Computed values

* AlGa2N3 in #156, at 3 GPa: DFT (PBEsol) volume change -1.484 %
* WHf in #221: DFT (PBEsol) heat of formation 0.18 eV per atom
* InGaAsSb in #156: DFT-LDA B0 58 GPa
* Ga2In2NAs3 in #6, +1% biaxial strain in the (100) plane, other dimensions held: DFT (PBEsol) theoretical band gap 0.00 eV
* YRbS2 in #166, +2% biaxial strain in the (11-20) plane: PET-OMAD-S (machine-learned potential) cell volume per atom 27.2 Å³ per atom [observed: unstrained YRbS2 (R-3m): volume 26.95 Å³/atom (302 K, diffraction)]
* Sn3Hf3N8 in #174, on the lattice of Ge3Sn3N8: DFT (PBE) mean nearest-neighbour (NN) spacing 1.990 Å, average Hf-site bond length (4 nearest neighbors) 2.002 Å
* SnK2As2 in #72: PET-MAD-S 1.6 (machine-learned potential) heat of formation -0.54 eV per atom
* hcp Co, -1.6% biaxial strain in the (0001) plane: DFT (PBEsol) εzz (z normal to the (0001) plane) 0.878 %
* ZrHfO4 in #164, +6.75% shear strain between [1-100] and [11-20]: HSE06@PBE theoretical Eg (direct) 6.129 eV
* Ga5InAs3Sb3 in #156: PET-OMat-S+D3(BJ) (machine-learned potential) heat of formation -0.14 eV per atom
* NbVN2 in #194: PET-OMat-S (machine-learned potential) cell volume per atom 9.9 Å³ per atom
* HgCu2SiSe4 in #82, -2.4% biaxial strain in the (001) plane: DFT (PBE) (remark: doubtful) εzz (z normal to the (001) plane) 3.014 %
* Ge2SeTe in #123, at 1.5 GPa: PET-OMat-S (machine-learned potential) C44 16.17 GPa, Poisson's ratio νH in the Hill approximation 0.257, longitudinal wave speed cL in a polycrystal 4.022 km/s, aggregate shear-wave velocity VS 2.299 km/s, θD^el 262.4 K
* rock-salt TiN in Fm-3m: r²SCAN+rVV10 (remark: without LO-TO splitting) maximum zone-center phonon frequency (no LO-TO splitting) 531 cm^-1
* Co2Fe2N in #123, at 2.5 GPa: DFT (PBE) average DOS within approximately ±0.2 eV of the Fermi level 0.868 states/eV per atom, highest spin magnetic moment among all atomic sites 2.199 Bohr magnetons
* 3R-MoTe2: GLLB-SC hole effective mass mh* harmonically averaged over directions 1.517 m_e
* Sn11Ag3Ni4 in #38: DFT (PBE) a 8.618 Å, cell length b 9.404 Å, c-axis length 9.189 Å
* RuPdSi2 in Pmn21: r2SCAN meta-GGA heat of formation -0.62 eV per atom
* Ta3NaO8 in #59, -2.4% uniaxial strain along [010]: DFT (PBEsol) (remark: doubtful) hole effective mass mh* harmonically averaged over directions 2.659 m_e
* TaVCN in Pmm2, at 4 GPa: r2SCAN meta-GGA average DOS within approximately ±0.2 eV of the Fermi level 0.696 states/eV per atom, avg. Fermi velocity vF 2.703 10⁵ m/s
* ilmenite-type NbNaO3: DFT (PBE) cell volume per atom 13.3 Å³ per atom [observed: volume 12.83 Å³/atom (diffraction)]
* TiSe2, sheet, on the lattice of SnSe2: MACE-MPA-0 (machine-learned potential) lowest optical-branch frequency at the BZ center (negative for an imaginary mode) -55.05 cm^-1
* NiMoSi in #216: DFT (PBE) θD^el 341.5 K
* MgCaOS in #6, Pm order with 67% unlike pairs: DFT (PBEsol) (remark: doubtful: the cells may differ in a second way, such as a distortion that only some of them made, so their differences needn't come from the stated change) mass density 2.717 g/cm^3, mean nearest-neighbour (NN) spacing 2.174 Å